| crystal | symmetry | system | theory | remark | result | experiment |
|---|---|---|---|---|---|---|
| orthorhombic ordered Hg0.75Cd0.25Se0.25Te0.75 | Pmm2, #25 | - | PET-MAD-S 1.6+D3(BJ) (machine-learned potential) | - | bulk modulus 43 GPa | - |
| tetragonal beryllium cadmium selenide BeCdSe2 | I-42d, #122 | - | HLE17 | - | hole eff. mass (directional harmonic avg.) 0.538 m₀ | - |
| hexagonal magnesium nitride Mg3N2 | P6_3/mmc, #194 | biaxial ε∥ = -2.25%, (0001) plane | HSE06 hybrid DFT | without LO-TO splitting | maximum zone-center phonon frequency (no LO-TO splitting) 709 1/cm | - |
| monoclinic Ba3Sr3Te2Se4 | C2, #5 | - | HLE17 | doubtful | conduction-band effective mass 0.49 m₀ | - |
| rhombohedral intermetallic Ag5Mg | R32, #155 | - | PET-MAD-S 1.6 (machine-learned potential) | - | softest optical mode frequency at q = 0 (negative if unstable) 68.72 1/cm | - |
| tetragonal copper zinc tin selenide Cu2ZnSnSe4 | I-42m, #121 | -1.6% axial strain in the [110] direction | DFT (PBEsol) | - | softest optical mode frequency at q = 0 (negative if unstable) 55.90 1/cm | - |
| trigonal barium titanium niobium oxide BaTiNb2O8 | P-3m1, #164 | +3% axial strain in the [11-20] direction | rev-vdW-DF2 | - | cell volume per atom 17.5 Å3/atom | - |
| monoclinic KGeTaO5 | C2/c, #15 | - | DSH+SOC | - | computed energy gap 6.51 eV | - |
| tetragonal cesium rubidium palladium hydride CsRbPdH4 | P-4n2, #118 | - | DD-r2SCANH+SOC | - | computed energy gap 5.95 eV | - |
| orthorhombic Na3Ba2CaP2As | Amm2, #38 | - | HSE06 hybrid DFT | - | computed smallest valence-to-conduction band gap at the same k-point 1.868 eV | - |
| Pd5SnSe2 | I4/mmm | +3% biaxial strain in the (001) plane, other dimensions held | r2SCAN+D3(BJ)-ATM | - | near-Fermi-level density of states (DOS, window half-width ≈ 0.2 eV) 0.505 states/eV per atom; mean in-plane normal stress in the tension-positive convention 3.272 GPa | - |
| tetragonal intermetallic Au4Co3 | I4/mmm, #139 | - | DFT (PBEsol) | - | bulk modulus 185 GPa | - |
| rhombohedral magnesium beryllium zinc telluride MgBeZn2Te4 | R3m, #160 | - | r2SCAN0 | - | computed smallest valence-to-conduction band gap at the same k-point 3.576 eV | - |
| orthorhombic intermetallic TaPt2 | Immm, #71 | pressurized to 12 GPa | r2SCAN+SOC | - | cell volume per atom 15.2 Å3/atom | TaPt2 (Cmcm) at ambient pressure: volume = 15.90 Å³/atom (diffraction) |
| BeMg3TeS3 | R3m | - | HSE12 | - | softest optical mode frequency at q = 0 (negative if unstable) 98.32 1/cm | - |
| MnCo2Ga3 | P4/mmm | - | DFT (PBEsol) | - | bulk modulus 176 GPa | - |